DFT results

RhSr2O2S2 (Imm2, orthorhombic), biaxially strained by +1% in the (001) plane by PBE => magnetic moment per atom 0.11 μB per atom
Ti3SiO8 (P2/m) by PBEsol => orientationally averaged effective hole mass (harmonic average) 1.994 m0
SnHfS4 (P-3m1, trigonal), (0001) in-plane biaxial strain of +1.6%, no out-of-plane cell relaxation by HSE06@PBE => calculated band gap Eg 1.79 eV
VN (P4/nmm, tetragonal), at a pressure of 2 GPa by SevenNet-l3i5 (machine-learned potential) => volume per atom 8.6 Å^3/atom; vs lab value: VN (Fm-3m) at ambient pressure: volume = 8.79 Å³/atom (diffraction)
ε-TaN (P-62m, hexagonal) by LDA (remark: doubtful: it includes the strain energy of another functional's geometry) => ΔEf -1.79 eV/atom; vs lab value: TaN (phase not stated): formation enthalpy = -58.2 kcal/mol (298 K)
AlZrC2 (P4/mmm, tetragonal) by PET-OMAD-S (machine-learned potential) => minimum optical phonon frequency ω_min at the Γ point (imaginary modes negative) 161.0 cm-1
27R-SiC, uniaxial [11-20] strain of +0.8% by PET-MAD-S 1.6 (machine-learned potential) => volume per atom 10.4 Å^3/atom; vs lab value: unstrained SiC (27-layer polytype, R3m): volume = 10.34 Å³/atom (diffraction)
HgCdSe2 (P3m1), at 3 GPa by PBEsol+D3(BJ) => minimum optical phonon frequency ω_min at the Γ point (imaginary modes negative) 10.53 cm-1
TiSiC2 (R3m, rhombohedral) by SevenNet-l3i5 (machine-learned potential) (remark: without LO-TO splitting) => highest-frequency Γ mode without LO–TO splitting 733 cm-1
HfZrGe2O8 (I-4), +2% biaxial strain in the (001) plane by PBE => unit-cell edge length a 4.997 Å, unit-cell edge length c 10.47 Å, D_calc 6.896 g/cm³, mean NN distance 1.873 Å, min. Zr–1NN distance 2.190 Å, d_max from Zr to its first coordination shell 2.280 Å
Sc3Ga5BAl3N12 (P31m, trigonal), biaxially strained by -2% in the (10-10) plane by PBEsol => volume per atom 11.0 Å^3/atom
VSe2, freestanding sheet, under an in-plane biaxial strain of +1% by PBEsol => magnetic moment per atom 0.33 μB per atom